| crystal | space group | case | method | remark | result | experimental value |
|---|---|---|---|---|---|---|
| PdAu₄SnAs₂ | Immm | - | HSE | - | mean atomic volume 19.2 A^3/atom | - |
| ZnN₆ | C2 | chlorine incorporated on the zinc sublattice (ClZn), with 12.5% chlorine | r²SCAN | doubtful: a label or description may not fit the structure that was computed | average of the 4 shortest interatomic distances from the doping site 2.339 angstrom | - |
| La4AlIn3O4 | I4mm | - | N12 | - | electronic density of states near the Fermi level (within about 0.4 eV) 0.452 states/eV per atom; energy of mixing ΔE_mix (reference states: LaInO and LaAlO, both in space group P4/nmm) 6.245 meV per atom | - |
| (11-20) LiMgH₃ surface | R-3 | 7.4 Å thick | r²SCAN | - | electron affinity χ 1.75 eV | - |
| NbPt | Pmma | - | SG4 | - | electronic density of states near the Fermi level (within about 0.4 eV) 0.818 states/eV per atom | - |
| Sc₂TiNbGe₂ | P-4m2 | yttrium incorporated on the scandium sublattice (YSc), sublattice concentration 1/8 | PET-MAD-S 1.6 (machine-learned potential) | - | substitution energy E_sub 0.11 eV | - |
| WMoS₃Se | - | antimony incorporated on the selenium sublattice (SbSe) in a sheet, sublattice concentration 1/6 | MACE-MPA-0 (machine-learned potential) | - | substitution energy E_sub 1.58 eV | - |
| CuMn₄GaSe₈ | I-4m2 | neutral selenium-site vacancy (VSe) (next to 1 Cu and 3 Mn), 28-atom host supercell, chemical potentials taken from the elemental phases | PET-OMat-S (machine-learned potential) | - | E_f 1.58 eV | - |
| InGaF₆ | P-31c | neutral indium antisite on the gallium site (InGa), 48-atom host supercell, chemical potentials taken from the elemental phases | GGA-PBEsol | - | E_f 0.70 eV | - |
| TiRhPdGa | I-4m2 | In substituting for Ga, 1 in 8 | rMS-RPBEl | - | electronic density of states near the Fermi level (within about 0.4 eV) 0.484 states/eV per atom | - |
| KLi₂LuSb₂ | P-3m1 | - | PET-OMAD-S (machine-learned potential) | without LO-TO splitting | highest phonon wavenumber at q = 0 (without LO–TO splitting) 388 cm⁻¹ | - |
| (10-11) Rh₂Ni₃ surface | R-3m | 8.9 Å thick | GGA-PBEsol | - | magnetization M 0.56 Bohr magnetons per atom | - |
| Cs₃TaO₄ | I-42m | - | HSE12s | - | calculated electronic band gap 4.66 eV | - |
| ZnP₂ (zinc diphosphide) | Pna2₁ | - | r²SCAN+rVV10 | - | calculated widest DOS gap near the Fermi level EF 1.599 eV; calculated energy gap between occupied and unoccupied states 1.599 eV | ZnP2 (P43212): band gap = 2.1 eV (single crystal, indirect gap) |
| MnPdO4 | C2/m | sheet, 1 layer | r²SCAN | not the ground state | magnetization M 0.50 Bohr magnetons per atom | - |
| (11-20) PtFeO₂ surface | R-3m | 8.3 Å thick | TM | doubtful: it includes the strain energy of another functional's geometry | surface energy per unit area 1.34 J/m^2 | - |
| Mg₂CuTeO₆ | P1 | neutral oxygen-site vacancy (VO) (site 6 of 6), 30 atoms per supercell | PBEsol+U | - | total spin magnetic moment of the cell 3 Bohr magnetons; largest single-site spin moment (m_max) 0.713 Bohr magnetons | - |
| HfWSi₂C₄ | P3m1 | nitrogen incorporated on the carbon sublattice (NC) (next to 4 Si), sublattice concentration 1/16 | SevenNet-0 (machine-learned potential) | - | substitution energy E_sub -1.46 eV | - |
| Cu3PSe4 | Pmn21 | Mn substituting for Cu (site 2 of 2), 1 in 12 | r²SCAN | - | calculated widest DOS gap near the Fermi level EF 0.231 eV; calculated energy gap between occupied and unoccupied states 0.067 eV | undoped Cu3PSe4 (Pmn21): band gap = 1.35 eV (optical band gap) |
| Y₃Sn₇ | Cmmm | neutral tin-site vacancy (VSn) (site 2 of 4), 30 atoms per supercell | LDA | - | electronic density of states near the Fermi level (within about 0.4 eV) 0.468 states/eV per atom | - |
| Cd₃S₂Se | R3 | chlorine incorporated on the selenium sublattice (ClSe) (site 2 of 2), sublattice concentration 1/4 | HSE | - | calculated widest DOS gap near the Fermi level EF 1.582 eV; calculated energy gap between occupied and unoccupied states 0.000 eV | - |
| Ta₄Co₅Sb₅ | I-4 | neutral cobalt-site vacancy (VCo) (7-fold site), 28 atoms per supercell | HSE | - | calculated widest DOS gap near the Fermi level EF 0.959 eV; calculated energy gap between occupied and unoccupied states 0.000 eV | - |
| (010) UReB₄ surface | Cmmm | 13.9 Å thick | LDA+SOC | - | vacuum work function 3.52 eV | - |
| (100) Cd₃Zn₃S₄Se₂ surface | C2 | 18.1 Å thick | GGA-PBEsol | - | electron affinity χ 4.34 eV | - |